1. nickel aluminate spinel: r2SCAN modulus of rigidity 66 GPa, Young's modulus 180 GPa
2. NbWNi6 (space group Pmm2, #25), (001)-oriented surface: r2SCAN (remark: on the second side of (001), S next to Ni, H to Ni and W) final-state energy for H2S dissociation onto adjacent sites (r2SCAN) -2.27 eV
3. HfNbNi6 (space group P-6m2, #187): r2SCAN ΔE_f -0.37 eV/atom
4. mercury indium sulfide thiospinel: r²SCAN+rVV10 crystallographic density D_x 5.74 g/cc, energy above the convex hull of competing phases -32 meV per atom, cohesion energy 3.27 eV/atom; vs measured: density 5.79 g/cm³ (spinel)
5. NaNd2OsO6 (space group P21/c): r²SCAN+rVV10 ΔE_f -2.67 eV/atom
6. Ge2ON2 (space group Cmc21, #36): r2SCAN bulk elastic modulus 85 GPa
7. ErBi3O6 (space group R-3), (11-20) surface: r2SCAN surface energy σ 0.24 J m-2
8. Ba2MoO5 (space group P1): HSE06 magnetic moment per atom 0.00 μB/atom
9. Sb2Se2S (space group Pnma, #62): an optimally tuned hybrid with spin-orbit coupling calculated bandgap energy 1.49 eV; vs measured: Sb2Se2S (alloy, Pnma): band gap 1.25 eV (nanostructure, optical absorption)
10. TiNbC (space group P3m1, #156), spin-paired calculation: r2SCAN crystallographic density D_x 6.25 g/cc, cohesion energy 6.87 eV/atom, D(E_F) 1.089 per eV per atom
11. CdNb15N16 (space group Fmm2): r2SCAN bulk elastic modulus 318 GPa
12. patronite vanadium tetrasulfide (space group C2/c, #15): r²SCAN+rVV10 modulus of rigidity 11 GPa, Young's modulus 29 GPa
13. KMgAs (space group P4/nmm, #129): G0W0 with spin-orbit coupling calculated bandgap energy 2.34 eV
14. AgPt5S8 (space group F-43m, #216): r2SCAN ΔE_f -0.35 eV/atom
15. Y2Zn16In (space group R3m), (0001) surface: r2SCAN r2SCAN molecular adsorption energy of CH4 -0.20 eV
16. Mg2ZrIr3 (space group P-3m1), (0001) surface: r2SCAN surface energy σ 2.21 J m-2